Simulation summary

[PET-OMat-S (machine-learned potential)] Mg2CdHgZn2Te6 (space group P2, No. 3), (001) biaxial strain, ε = +2.4%: energy relative to the unstrained cell = 7.843 meV/atom, mean in-plane stress, positive in tension = 1.678 GPa
[r2SCAN] ZnSiS3 (space group R-3, No. 148): formation energy = -0.66 eV/atom
[r2SCAN] V3Mo5 (space group P4/mmm, No. 123) (remark: without LO-TO splitting): highest zone-center phonon = 310 cm-1
[HSE06] Ba4O3 (space group P-43m, No. 215), (111) biaxial strain, ε = +1.2%: volume = 32.0 Å³/atom
[r2SCAN+D3(BJ)] PGaSO6 (space group P312, No. 149): hole mass (harmonic mean over directions) = 0.464 m_e
[HSE06] Sc6SiGe2Se3 (space group C2/m, No. 12): density of states within about 0.4 eV of the Fermi level = 0.148 states/eV per atom, highest zone-centre vibration of the computed cell = 330.8 cm⁻¹
[r2SCAN] Na3LuI6 (space group R3, No. 146): computed band gap = 4.05 eV
[HSE06] ordered Ti2Mg0.25Cd0.75 (space group C2/m, No. 12): computed band gap = 0.00 eV
[HSE06] Cu2AlInW4O16 (space group C2): highest zone-centre vibration of the computed cell = 937.8 cm⁻¹, energy of mixing from CuInW2O8 and CuAlW2O8 in the C2/c structure = 11.14 meV/atom
[PBEsol0] HgB2C8N8 (space group P-3m1, No. 164), (0001) biaxial strain, ε = +3%: computed band gap = 7.26 eV
[LAK] L12-ordered Ni3Co: density of states within about 0.2 eV of the Fermi level = 1.428 states/eV per atom, mean Fermi velocity = 2.243 10⁵ m/s, spin polarisation near the Fermi level = -85.00 %, largest spin moment on one atom = 2.110 μB [measured: Ni3Co (alloy, Fm-3m): ordered moment = 1.9 μB (for Co, neutron diffuse scattering)]
[mBJ] ScZnAlO4 (space group R3m, No. 160), uniaxially strained by -1.2% along [0001]: computed band gap = 4.93 eV